Simulation summary

Calculations on an antimony substitutional on sulfur (Sb_S) (next to 1 Be and 3 Zn) in Zn2BeMg2S5 in R3m (1 in 20) with r2SCAN meta-GGA (remark: doubtful: the moment doesn't fit the electron count, so bands are partly filled on this k-mesh) yield a calculated largest energy gap near the Fermi level of 1.680 eV and a calculated occupied-unoccupied gap of 0.000 eV.

With WC, we obtain for a nitrogen substitutional on oxygen (N_O) (site 6 of 10) in VTa3O10 in Pm (10% N) a calculated largest energy gap near the Fermi level of 0.316 eV and a calculated occupied-unoccupied gap of 0.000 eV.

Calculations on SnAl2ZnO6 in P-3m1 with HSEsol yield a calculated largest energy gap near the Fermi level of 0.289 eV and a calculated occupied-unoccupied gap of 0.289 eV.

Calculations on a gallium substitutional on germanium (Ga_Ge) in PtGeO3 in Cc (25% Ga) with DFT (PBE) yield a calculated largest energy gap near the Fermi level of 0.482 eV and a calculated occupied-unoccupied gap of 0.000 eV.

Calculations on a bromine substitutional on selenium (Br_Se) (site 4 of 4) in MoW3Se8 in Pmm2 (6.25% Br) with HSE06 hybrid DFT yield a calculated largest energy gap near the Fermi level of 0.466 eV, a calculated occupied-unoccupied gap of 0.000 eV, a total magnetic moment per cell of 1 μ_B and a largest local spin magnetic moment μ_spin of 0.676 μ_B.

Calculations on a neutral indium self-interstitial (In_i) in GaInN2 in R3m (28-atom cell) with DFT (PBE) yield a calculated largest energy gap near the Fermi level of 0.418 eV and a calculated occupied-unoccupied gap of 0.000 eV. As measured, In0.5Ga0.5N (alloy, wurtzite, P63mc) has a band gap of 1.75 eV (film, 295 K, optical absorption).

Calculations on SiGe in P3m1 with GFN1-xTB (tight binding) yield a calculated largest energy gap near the Fermi level of 0.332 eV and a calculated occupied-unoccupied gap of 0.332 eV. Measurements on Si0.5Ge0.5 (alloy, amorphous) find an optical gap of 1.45 eV (film, hydrogenated a-Si,Ge:H, about 50 at.% Ge, glow discharge, Tauc plot).

Calculations on Al2InP2As in P3m1 with PBE0 yield a calculated largest energy gap near the Fermi level of 2.780 eV and a calculated occupied-unoccupied gap of 2.780 eV.